{"formula": "L10 PtCo", "case": "+3.38% [100]/[001] shear strain", "xc": "DFT (LDA)", "DOS near EF (about ±0.2 eV) [states/eV per atom]": 1.196, "mean Fermi velocity ⟨vF⟩ [10⁵ m/s]": 3.765, "spin polarization P close to the Fermi level [%]": -50.09, "largest local spin magnetic moment μ_spin [μB]": 1.665, "elastic strain energy [meV/atom]": 7.295, "stress in shear [GPa]": 5.400, "experimental value": "PtCo (P4/mmm): ordered moment = 1.7 μB (for Co, on a powder)"}
{"formula": "tetragonal Ni2PtIrW2", "sg": "P4mm, tetragonal", "case": "fixed W2CoPtNi2 cell", "xc": "DFT-PBEsol", "remark": "doubtful", "DOS near EF (about ±0.2 eV) [states/eV per atom]": 0.927}
{"formula": "rhombohedral InAu2RhLa4", "sg": "R-3m, rhombohedral", "xc": "DFT-r2SCAN", "DOS near EF (about ±0.2 eV) [states/eV per atom]": 0.615}
{"formula": "hexagonal Pb2Ta", "sg": "P6_222, hexagonal", "xc": "SOGGA", "DOS near EF (about ±0.2 eV) [states/eV per atom]": 0.501}
{"formula": "tetragonal ordered Sn0.5Ge3.5C", "sg": "I-4m2, tetragonal", "case": "under uniaxial strain of +1.5% in the [100] direction", "xc": "MGGAC", "remark": "doubtful", "DOS near EF (about ±0.2 eV) [states/eV per atom]": 0.157}
{"formula": "orthorhombic Pt3Hf2", "sg": "Cmcm, orthorhombic", "case": "fixed Ti2Pt3 cell", "xc": "DFT-PBEsol", "DOS near EF (about ±0.2 eV) [states/eV per atom]": 0.449}
{"formula": "orthorhombic PtCe", "sg": "Cmcm, orthorhombic", "case": "under uniaxial strain of +1.2% in the [100] direction", "xc": "DFT-r2SCAN", "DOS near EF (about ±0.2 eV) [states/eV per atom]": 1.790, "mean Fermi velocity ⟨vF⟩ [10⁵ m/s]": 2.393, "spin polarization P close to the Fermi level [%]": 58.50, "largest local spin magnetic moment μ_spin [μB]": 0.839}
{"formula": "cubic MoTiBa2O6", "sg": "Fm-3m, cubic", "xc": "DFT-PBEsol", "DOS near EF (about ±0.2 eV) [states/eV per atom]": 0.324, "isotropic shear modulus μ (Hill approximation) [GPa]": 107.9, "Hill-averaged Young's modulus [GPa]": 271.3, "single-crystal elastic constant C11 [GPa]": 335.5, "single-crystal elastic constant C12 [GPa]": 111.1, "single-crystal elastic constant C44 [GPa]": 105.2}